formula; space group; system; theory; remark; result; observed
ordered Hf0.5Zr0.5NbO4; C222, no. 21; -; r2SCAN; doubtful; density of states N(E) averaged over approximately EF ± 0.4 eV 0.497 states/eV per atom; -
ordered GeS0.25Se0.75; Pm, no. 6; uniaxially strained by +1% along [010]; LDA; -; calculated direct band gap 0.860 eV; -
Ta2MoCN2; Amm2, no. 38; -; PBEsol; -; calculated E_gap 0.0 eV; -
zinc-blende ZnS; F-43m; -; LDA; -; "Poisson's ratio νH in the Hill approximation 0.317; longitudinal wave velocity of the polycrystalline aggregate 5.490 km/s; transverse sound velocity vt of the polycrystalline aggregate 2.842 km/s; Debye temperature from elastic wave velocities 355.2 K"; Poisson's ratio = 0.29 (sphalerite, CVD material), longitudinal speed of sound = 5.398 km/s (295 K, Voigt-Reuss-Hill average of measured elastic constants), transverse speed of sound = 2.56 km/s (sphalerite, mean value for mineral), Debye temperature = 315 K (zincblende)
ordered NiGe0.25Si0.75; R3, no. 146; -; PET-OMat-S (machine-learned potential); -; mean atomic volume 12 Å^3/atom; -
Hf3N4; Fd-3m, no. 227; -; LDA; doubtful; "mean NN distance 2.087 Å; lattice parameter a 8.937 Å"; -
AuSbTe2; R3m, no. 160; -; PBE; doubtful; density of states N(E) averaged over approximately EF ± 0.2 eV 0.131 states/eV per atom; -
FeRu; Pm-3m; -; r2SCAN+rVV10; doubtful; "longitudinal wave velocity of the polycrystalline aggregate 6.154 km/s; transverse sound velocity vt of the polycrystalline aggregate 3.266 km/s; Debye temperature from elastic wave velocities 461.9 K"; -
FePtNi2; R-3m, no. 166; -; r2SCAN; -; net spin moment 1.2 μB/atom; -
ordered Ta0.6Nb0.4C; C2/m, no. 12; +2.4% (001) biaxial strain, out-of-plane dimension fixed; SCAN; -; density of states N(E) averaged over approximately EF ± 0.2 eV 0.333 states/eV per atom; -
CrBr2; P-1, no. 2; (001) plane strained biaxially by +1%; vdW-DF-cx+U; -; net spin moment 0.0 μB/atom; -
MnO2; P42nm, no. 102; (001) plane strained biaxially by -1%; PET-OMat-S+D3(BJ) (machine-learned potential); -; "E(ε) − E(0) 2.156 meV atom⁻¹; ⟨σ∥⟩ (tension positive) -3.661 GPa"; -
K4CdP2; R-3m; +1.6% uniaxial strain along [11-20], other dimensions held; PBEsol; doubtful; "mean electronic dielectric constant ε∞ 4.985; n∞ (orientational average) 2.233"; -
YN; P-6m2, no. 187; -; PBE; -; formation energy from the elements -1.3 eV per atom; YN (fcc, Fm-3m): formation enthalpy = -1.55 eV/atom (298 K)
MnTiAsBi; P3m1, no. 156; -; PBE; -; formation energy from the elements -0.2 eV per atom; -
TiSi2O6; C222; at 12 GPa; HSE06; -; calculated E_gap 6.2 eV; -
ordered Mg0.2Cd0.2Hg0.6Se; Imm2, no. 44; -; r2SCAN; -; mean atomic volume 29 Å^3/atom; -
MoWN2; P-6m2; -; PBEsol; -; mean atomic volume 10 Å^3/atom; -
Y2STe2; P-6m2, no. 187; -; GW (G0W0 from PBE); -; calculated E_gap 1.7 eV; -
Cd5HgS5Se; P31m, no. 157; -; PBEsol+D3(BJ); -; calculated E_gap 0.6 eV; -
Mn7Co; Im-3m, no. 229; -; LDA; doubtful; formation energy from the elements 0.1 eV per atom; -
body-centered cubic Au; -; -; LDA; -; mean atomic volume 17 Å^3/atom; Au (Fm-3m): volume = 16.96 Å³/atom (diffraction)
cubic CsO4Cl; F-43m, no. 216; -; PBE; -; "lattice parameter a 8.083 Å; ρ_calc 2.922 g/cc; mean NN distance 1.791 Å; distance from cesium to the closest atom in its first coordination shell 3.412 Å; distance from cesium to the furthest atom in its first coordination sphere 3.412 Å"; "a = 7.97 Å (cubic, high-temperature phase, above 220 C); CsO4Cl (phase not stated): density = 3.327 g/cm³ (277 K, orthorhombic)"
SiGe; R-3m; on the lattice of SiSn; PBEsol+SOC; -; density of states N(E) averaged over approximately EF ± 0.2 eV 0.048 states/eV per atom; -